First-principles data

At the r²SCAN+D3(BJ) level, H2V2O5 in No. 12 shows a net moment of 0.22 μB/atom.

At the HISS level, CsCrSe2 in No. 166 shows a net moment of 0.75 μB/atom.

According to SCAN+rVV10, NbWV2S5Te3 in No. 6 has a net moment of 0.24 μB/atom.

According to HSE06, CrZn4 in No. 87 has a net moment of 0.81 μB/atom.

At the BEEF-vdW level, the (10-10) surface of CmCl3 in No. 176 (19.1 Å thick film) shows a net moment of 1.75 μB/atom.

At the r²SCAN level, the (100) surface of VRhAs in No. 62 (6.0 Å thick film) (remark: doubtful: this method may have relaxed the cell to another structure than the given one) shows a net moment of 0.12 μB/atom.

At the optB86b-vdW level, potassium hexafluoroosmate(V) (KOsF6) in No. 148 shows a net moment of 0.38 μB/atom.

At the TM level, the (0001) surface of CrAl3 in No. 194 (9.1 Å thick film) shows a net moment of 0.55 μB/atom.

According to HSE06, the (11-20) surface of Mo3MnAl2C2 in P3m1 (4.4 Å film) has a net moment of 0.42 μB/atom.

According to GGA-PBEsol, the (11-20) surface of RuCo2Ni in No. 187 (7.7 Å thick film) has a net moment of 1.01 μB/atom.

According to TASK, the (001) surface of ScCr2Te4 in No. 12 (18.4 Å thick film) has a net moment of 1.00 μB/atom.

According to revTPSS, 1T-vanadium disulfide in No. 164 has a net moment of 0.26 μB/atom.

At the r²SCAN level, Fe2NiGa in No. 216 shows a net moment of 1.32 μB/atom. Experimentally, it has a saturation moment per atom of 1.222 μB (inverse Heusler, Hg2CuTi type, SQUID magnetometry).

At the LDA level, TiVO4 in No. 26 shows a net moment of 0.17 μB/atom.

At the Hartree-Fock level, FrCsMn2Br6 in No. 187 (remark: not the ground state) shows a net moment of 1.00 μB/atom.

According to HSE06, the (100) surface of Mn4Co3Ni in No. 139 (8.0 Å thick film) has a net moment of 2.64 μB/atom.